- hexagonal barium telluride (space group P63/mmc): DFT (PBE) mean atomic volume 44.0 Å³/atom [observed: BaTe (Fm-3m): volume 42.62 Å³/atom (diffraction)]
- La3NiSb6 (space group C2/m): r2SCAN meta-GGA mean atomic volume 28.8 Å³/atom
- tetragonal Ca4Gd2Mg3 (space group I4/mmm): DFT (PBE) mean atomic volume 33.5 Å³/atom
- tetragonal ZnCo2Ti3N3 (space group P4/mmm): r2SCAN meta-GGA maximum on-site magnetic moment 1.05 Bohr magnetons, Js 0.00 T, abs(P(EF)) 0.0 %, energy by which FM order is favored over the best competing order -59 meV per magnetic atom
- tetragonal CaFeAs2 (space group P4/nmm): r2SCAN meta-GGA ρ 5.11 g/cm^3, E_coh per atom 3.84 eV/atom
- orthorhombic SrOs2B2 (space group Fddd): r2SCAN meta-GGA net magnetization 0.00 μB/atom
- rhombohedral K4HgP2 (space group R-3m): r2SCAN+D3 mean atomic volume 34.8 Å³/atom [observed: volume 35.78 Å³/atom (diffraction)]
- rhombohedral FeAl3O6 (space group R-3): r2SCAN+U formation enthalpy -2.94 eV/atom
- trigonal GdTa3O9 (space group P321): DFT (PBE) net magnetization 0.54 μB/atom
- triclinic Cs2Li2GeO4 (space group P-1): DFT (PBE) formation enthalpy -1.80 eV/atom
- trigonal KCu3O2 (space group P-3m1): r2SCAN+rVV10 net magnetization 0.00 μB/atom
- orthorhombic Be2ScF7 (space group Immm): r2SCAN meta-GGA theoretical band gap Eg 7.45 eV
- corundum-type indium sulfide: r2SCAN meta-GGA mean atomic volume 22.3 Å³/atom [observed: volume 21.83 Å³/atom (diffraction)]
- orthorhombic MgCuSn (space group Pnma): r2SCAN meta-GGA ρ 6.05 g/cm^3, E_coh per atom 3.04 eV/atom, Fermi-level density of states 0.228 per eV per atom
- hexagonal SmPdSn (space group P-62m): DFT (PBE) (remark: 4f moments left out) net magnetization 0.00 μB/atom
- AcCuCl4 (space group P4/nbm): r2SCAN+rVV10 ρ 4.79 g/cm^3, E_hull (compound itself excluded from the hull) 65 meV per atom, E_coh per atom 4.32 eV/atom
- delta-uranium trioxide: DFT-LDA net magnetization 0.00 μB/atom
- orthorhombic Y2In3Sn3 (space group Pmmm): r2SCAN meta-GGA mean atomic volume 25.3 Å³/atom
- BaGeTeO6 (space group P312): DFT (PBE) formation enthalpy -1.77 eV/atom
- orthorhombic InAlO3 (space group Pnma): DFT (PBE) mean atomic volume 10.1 Å³/atom
- monoclinic Sr2SiS4 (space group P21/m): HSE06 hybrid DFT theoretical band gap Eg 3.97 eV [observed: optical gap 4.35 eV (roughly, the onset of absorption, at an unstated temperature, by diffuse reflectance, on a powder)]
- monoclinic La4InI5 (space group C2/m): HSE06 hybrid DFT theoretical band gap Eg 0.00 eV
- hexagonal CsIrSe2 (space group P63/mmc): DFT (PBE) formation enthalpy -0.57 eV/atom
- Zn2AlNbN4 (space group I-4): r2SCANh theoretical band gap Eg 3.81 eV